Task: estimate the r2SCAN result for Hf2SiB (110) [I41md].
Answer: work function φ 4.2 eV

Task: estimate the r2SCAN+rVV10 result for Pt3Sn (111) in contact with MoN (10−11) (δ-MoN type).
Answer: ideal work of separation (W_sep) 2.74 J m⁻², work of adhesion (limited to the metal's work of cohesion) 2.74 J m⁻² and equilibrium interface separation deq 2.10 Å

Q: What does r2SCAN+rVV10 give for PtTeSe/PdS2 bilayer?
A: The adhesion energy is 16.4 meV/Å^2, the interface spacing is 3.19 Å and the interface dipole energy is 0.152 eV.

Task: estimate the r2SCAN result for Al3Ir [P63/mmc].
Answer: volume 15 Å³ per atom

Task: estimate the r2SCAN with HSE06 band edges result for the PdGe/InAs (110) contact (remark: this method failed a lab check: a barrier's change between two contacts on one III–V crystal; this method failed a lab check: a barrier's change between two nitrides or other such compounds on Si or Ge).
Answer: Schottky barrier to the conduction band -0.414 eV and Schottky barrier to the valence band 0.663 eV

Q: What does r2SCAN+rVV10 give for the fcc Au (100)/monoclinic HfO2 (11-1) interface (remark: this method failed a lab check: work of separation)?
A: The separation work is 0.849 J m⁻².

Q: What does r2SCAN+rVV10 give for the L21 Co2FeAl (100)/cubic NaCl (100) interface (remark: this method failed a lab check: work of separation)?
A: The separation work is 0.471 J m⁻².

Q: What does r2SCAN+rVV10 with HSE06 band edges give for P63/mmc Ti(0001) on 4H SiC(10-10) (remark: this method failed a lab check: a barrier's change between two metals on one substrate)?
A: The Schottky barrier to the conduction band is 1.28 eV and the Schottky barrier to the valence band is 1.86 eV.

Q: What does r2SCAN give for W2O5 (tungsten pentoxide) [P-1]?
A: The volume is 12 Å³ per atom.

Task: estimate the r2SCAN+rVV10 with HSE06 band edges result for P63/mmc Na3Sb(0001) on Fd-3m Ge(111).
Answer: hole barrier from Na3Sb into Ge -0.991 eV and electron barrier from Ge into Na3Sb -0.774 eV

Task: estimate the r2SCAN+rVV10 result for Pm-3m Ti3AlN(100) on P42/mnm SnO2(100), fit 3 (remark: this method failed a lab check: work of separation).
Answer: separation work 3.86 J m⁻²

Task: estimate the r2SCAN+rVV10 with HSE06 band edges result for PtSTe/MoSTe bilayer.
Answer: electron barrier from MoSTe into PtSTe -0.378 eV

Task: estimate the r2SCAN+rVV10 result for the perovskite YCrO3 (110)/rhombohedral Ga2O3 (10-11) interface.
Answer: separation work 2.84 J m⁻², smallest cross-interface atomic separation 1.84 Å and interface dipole potential -1.36 eV

Q: What does r2SCAN+rVV10 give for Cmc21 MoP2(010) on Fm-3m CaS(100) (remark: this method failed a lab check: work of separation)?
A: The separation work is 0.426 J m⁻².

Q: What does r2SCAN+rVV10 with HSE06 band edges give for cubic GaSb (110) on top of cubic Mg2Sn (110), fit 3?
A: The hole barrier from GaSb into Mg2Sn is -0.234 eV and the electron barrier from Mg2Sn into GaSb is 0.339 eV.

Task: estimate the r2SCAN+rVV10 result for the cubic RbCl (100)/orthorhombic Ca2SnO4 (101) interface, fit 2.
Answer: separation work 0.446 J m⁻², smallest cross-interface atomic separation 2.65 Å and interface dipole potential -0.510 eV

Task: estimate the r2SCAN+rVV10 result for the tetragonal CoSn2 (110)/trirutile MgSb2O6 (101) interface, fit 2 (remark: this method failed a lab check: work of separation).
Answer: separation work 1.36 J m⁻²

Q: What does HSE06+SOC give for the InxGa1−xAs (x = 0.6875)/In0.1875Al0.8125As0.5625Sb0.4375 interface, coherently strained to (001)-oriented InP?
A: The electron barrier from In0.6875Ga0.3125As into In0.1875Al0.8125As0.5625Sb0.4375 is 1.07 eV, the hole barrier from In0.6875Ga0.3125As into In0.1875Al0.8125As0.5625Sb0.4375 is 0.00363 eV, the calculated band gap Eg of In0.6875Ga0.3125As is 0.477 eV and the calculated band gap Eg of In0.1875Al0.8125As0.5625Sb0.4375 is 1.55 eV.

Task: estimate the r2SCAN result for Ta2ZrC2 [Immm].
Answer: K0 218 GPa

Q: What does r2SCAN+rVV10 with HSE06 band edges give for trirutile ZnSb2O6 (100) on top of cubic GaN (110)?
A: The hole barrier from ZnSb2O6 into GaN is -1.04 eV and the electron barrier from GaN into ZnSb2O6 is -1.23 eV.

Task: estimate the r2SCAN result for MgB2C2 [Cmce].
Answer: magnetization M 0.0 μB/atom

Task: estimate the r2SCAN+rVV10 with HSE06 band edges result for rock-salt MgO (100) on top of spinel ZnRh2O4 (100).
Answer: hole barrier from MgO into ZnRh2O4 -0.310 eV and electron barrier from ZnRh2O4 into MgO 3.45 eV

Q: What does r2SCAN+rVV10 give for P4/mmm K2PtCl4(001) on R-3c Al2O3(01-12)?
A: The separation work is 0.341 J m⁻², the smallest cross-interface atomic separation is 2.50 Å and the interface dipole potential is -2.94 eV.

Q: What does HSE06+SOC give for the InxGa1−xAs (x = 0.9375)/AlAs1−xSbx (x = 0.8125) interface, coherently strained to (001)-oriented In0.875Al0.125As?
A: The electron barrier from In0.9375Ga0.0625As into AlAs0.1875Sb0.8125 is 1.26 eV, the hole barrier from In0.9375Ga0.0625As into AlAs0.1875Sb0.8125 is -0.132 eV, the calculated band gap Eg of In0.9375Ga0.0625As is 0.322 eV and the calculated band gap Eg of AlAs0.1875Sb0.8125 is 1.45 eV.

Task: estimate the r2SCAN+rVV10 with HSE06 band edges result for cubic Li2Te (110) on top of chalcopyrite AgGaTe2 (101).
Answer: hole barrier from Li2Te into AgGaTe2 -0.688 eV and electron barrier from AgGaTe2 into Li2Te 1.17 eV

Task: estimate the r2SCAN+rVV10 result for the WC-type ZrTe (10-11)/cubic CaO (100) interface, fit 2.
Answer: smallest cross-interface atomic separation 2.15 Å and interface dipole potential 2.63 eV

Task: estimate the r2SCAN result for the Cd/SiGe (100) contact.
Answer: interface energy 0.653 J m⁻²

Task: estimate the r2SCAN+rVV10 result for the cubic KCl (100)/tetragonal AuI (001) interface, fit 2.
Answer: separation work 0.177 J m⁻², smallest cross-interface atomic separation 3.59 Å and interface dipole potential -0.177 eV

Task: estimate the r2SCAN with HSE06 band edges result for the TiSi2/InAs (110) contact (remark: this method failed a lab check: a barrier's change between two contacts on one III–V crystal; this method failed a lab check: a barrier's change between two nitrides or other such compounds on Si or Ge).
Answer: Schottky barrier to the conduction band -0.401 eV and Schottky barrier to the valence band 0.650 eV

Task: estimate the r2SCAN result for Ga2Y [I41/amd].
Answer: volume 21 Å³ per atom
Experimentally, Ga2Y (P6/mmm) has a volume of 21.10 Å³/atom (diffraction).

Task: estimate the r2SCAN+rVV10 result for the hexagonal CdS (11-20)/orthorhombic ScAlN2 (010) [wurtzite (10-10)] interface, fit 2.
Answer: separation work 1.34 J m⁻², smallest cross-interface atomic separation 2.14 Å and interface dipole potential 1.85 eV

Task: estimate the r2SCAN+rVV10 result for the MgBr2 bilayer (remark: this method failed a lab check: normal stiffness).
Answer: interlayer normal stiffness 38.3 GPa/nm